Computed values

Compound; Symmetry; Case; Theory; Remark; Result; experimental value
ordered Hf0.5Ti0.5Cl4; P2, no. 3; -; PET-MAD-S 1.6+D3(BJ) (machine-learned potential); -; formation energy -2.02 eV per atom; -
Al2NP; Cm, no. 8; neutral missing P atom (V_{P}), (10-10) biaxial strain ε = -2.25% (indexed on the ordered crystal's axes), 32 atoms per cell, elemental reference states; MACE-MPA-0 (machine-learned potential); -; defect formation enthalpy ΔH_f 1.46 eV; -
Ga4TeSe3; P3m1; P substituting for Se (site 2 of 3), 1 in 12; MACE-MPA-0+D3(BJ) (machine-learned potential); -; substitutional energy 1.08 eV; -
ordered Al0.5In0.5N; P4/mmm, no. 123; -; GGA-PBEsol; -; "a-axis length 3.115 Å; lattice constant c 4.406 Å; density 6.597 g/cm^3; avg. NN distance r_NN 2.202 Å; minimum nearest-neighbour distance 2.202 Å"; -
ordered Zn0.5Hg0.5S0.5Te0.375Se0.125; P3m1, no. 156; -; MACE-MPA-0 (machine-learned potential); -; formation energy -0.38 eV per atom; -
LiRuIn2; Fm-3m; (110) surface, 6.8 Å film; GGA-PBEsol; -; "avg. NN distance r_NN 2.745 Å; slab thickness between the outermost nuclei 4.780 Å; minimum nearest-neighbour distance 2.691 Å"; -
Ag2CuSn; Pmm2, no. 25; -; GGA-PBE; -; "a-axis length 4.718 Å; length of lattice vector b 5.987 Å; lattice constant c 5.074 Å"; -
gallium nitride (10-10) surface; -; 5.6 Å thick film; HSE06@PBE; -; electron affinity 3.63 eV; electron affinity 4.06 eV ((10-10) face, scanning tunnelling spectroscopy in vacuum)
TiHfCN (11-20) surface; R3m, no. 160; 4.7 Å thick film; GGA-PBE; -; "avg. NN distance r_NN 2.104 Å; slab thickness between the outermost nuclei 3.242 Å; minimum nearest-neighbour distance 2.068 Å"; -
KPb2; Fd-3m, no. 227; -; GGA-PBEsol; doubtful; DOS within ~0.4 eV of E_F 0.667 states/eV per atom; -
Li2NbOsO6; R-3, no. 148; -; SevenNet-0 (machine-learned potential); -; V/N 10.8 Å³ per atom; -
VMo3Te5S3; Pm, no. 6; -; r2SCAN+D3(BJ); -; "average distance between Te and its 3 nearest neighbours 2.729 Å; average distance between S and its 3 nearest neighbours 2.431 Å"; -
Ru2Fe4Co5Ni; I4/mmm; -; GGA-PBEsol; -; magnetic moment 1.22 μB per atom; -
Ge3SSeTe; P3m1; (11-20) surface, 4.0 Å film; r²SCAN; -; specific surface energy 0.18 J m⁻²; -
ordered In0.75Al0.25P0.75Sb0.25; Cm, no. 8; -; GFN1-xTB (tight binding); -; V/N 26.5 Å³ per atom; -
2H-silicon; -; -; r²SCAN; -; calculated band gap E_g 0.62 eV; band gap 1.2 eV (4-layer polytype, optical transmission)
ordered In0.5Ga0.5Se; P3m1, no. 156; -; DFT-LDA; doubtful: it includes the strain energy of another functional's geometry; formation energy -0.50 eV per atom; -
GeSiO4; C2221; (110) surface, 15.2 Å film; vdW-DF-cx; doubtful: it includes the strain energy of another functional's geometry; specific surface energy 0.99 J m⁻²; -
Ag3Pd; Pm-3m; (111) surface, 11.8 Å film; RPBE; doubtful; DOS within ~0.2 eV of E_F 0.215 states/eV per atom; -
LiCuTi4S8; F-43m, no. 216; -; GGA-PBE; -; V/N 18.3 Å³ per atom; -
ordered Mg0.5Zn0.5O (001) surface; I41/amd, no. 141; 6.5 Å thick film; GGA-PBE; -; calculated direct band gap 2.551 eV; Mg0.5Zn0.5O (alloy, P63mc): band gap 4.5 eV (film)
SnGeSiN4; P21/m; neutral N-on-Ge antisite, 28-atom cell; GGA-PBE; doubtful; "total spin magnetic moment of the cell 0.334 μ_B; largest local spin magnetic moment μ_spin 0.070 μ_B"; -
LiAgS; I4/mmm, no. 139; -; HSE; -; calculated band gap E_g 2.90 eV; -
ordered Ga0.75Al0.25N; Cm, no. 8; neutral missing Al atom (V_{Al}) (site 1 of 2), 32-site supercell; GGA-PBE; -; "average outward displacement of the defect's nearest neighbors 0.271 Å; max. displacement of host atoms 0.294 Å"; -